{"formula": "SnV2HfS8", "sg": "#10", "case": "ferromagnetic (001) planes stacked antiferromagnetically", "xc": "HSE06+D3(BJ)", "DOS near EF (about ±0.4 eV) [states/eV per atom]": 0.113, "maximum local spin moment [μB]": 1.183, "energy relative to the solution obtained from ferromagnetic initial spins [meV per V atom]": 1.81}
{"formula": "VTaO5", "sg": "#26", "case": "+3% equibiaxial strain in (001)", "xc": "PBEsol", "elastic strain energy [meV per atom]": 6.334, "average in-plane normal stress (+ tensile, − compressive) [GPa]": 2.522}
{"formula": "InRbAsH", "sg": "#186", "xc": "HSE06", "C33 [GPa]": 36.90, "C44 [GPa]": 18.14, "Poisson's ratio νH in the Hill approximation": 0.231, "longitudinal wave speed cL in a polycrystal [km s⁻¹]": 3.558, "vt (polycrystal) [km s⁻¹]": 2.103, "elastic-constant Debye temperature TD [K]": 232.5}
{"formula": "Zr6TiSc", "sg": "#187", "xc": "LDA", "DOS near EF (about ±0.2 eV) [states/eV per atom]": 0.861}
{"formula": "SiCl2F3I", "sg": "#64", "xc": "HSE06+D3(BJ)", "theoretical lowest direct bandgap [eV]": 3.831, "harmonic average of the effective mass of holes over crystal directions [mₑ]": 1.331}
{"formula": "AlBNP", "sg": "#156", "xc": "optB86b-vdW", "DOS near EF (about ±0.4 eV) [states/eV per atom]": 0.150}
{"formula": "Ni6SiC2F6", "sg": "#162", "xc": "PBEsol+DMFT", "maximum PM-phase persistent d-shell moment [μB]": 0.008, "maximum equal-time d-shell moment [μB]": 1.123}
{"formula": "B6As5Sb", "sg": "Cm", "case": "-1% biaxial strain in the (001) plane", "xc": "HSE06", "theoretical lowest direct bandgap [eV]": 1.834, "elastic strain energy [meV per atom]": 2.968, "average in-plane normal stress (+ tensile, − compressive) [GPa]": -3.329}
{"formula": "Co7Fe", "sg": "#123", "xc": "rMS-RPBEl", "net spin moment [μB/atom]": 1.88}
{"formula": "Cu5U", "sg": "#216", "xc": "PBEsol", "remark": "without LO-TO splitting", "ω_max(Γ) [cm⁻¹]": 332}
{"formula": "PtNi2IrSc2", "sg": "#15", "xc": "LDA", "DOS near EF (about ±0.4 eV) [states/eV per atom]": 0.867}
{"formula": "CaAlBSnO6", "sg": "R3", "xc": "r2SCANh", "theoretical lowest direct bandgap [eV]": 4.557}
{"formula": "cadmium(II) selenide (CdSe)", "sg": "#194", "case": "C2/m before relaxation", "xc": "rev-vdW-DF2", "enthalpy of formation [eV atom⁻¹]": -0.46, "experimental value": "CdSe (P63mc): formation enthalpy -144 kJ/mol (at 298 K, from vapour pressures and emf measurements)"}
{"formula": "SnSr2H8", "sg": "#12", "case": "-1% equibiaxial strain in (001)", "xc": "DD-r2SCANH", "theoretical lowest direct bandgap [eV]": 4.498}
{"formula": "Al6P2AsSb3", "sg": "P3m1", "xc": "r2SCAN", "harmonic average of the effective mass of holes over crystal directions [mₑ]": 0.298, "shear modulus (VRH average) [GPa]": 37.98, "E_VRH [GPa]": 95.82, "C11 [GPa]": 121.2, "C12 [GPa]": 42.83}
{"formula": "beta-iron disilicide", "xc": "r2SCAN+rVV10", "cell volume per atom [Å3/atom]": 12.2, "experimental value": "volume 12.54 Å³/atom (diffraction)"}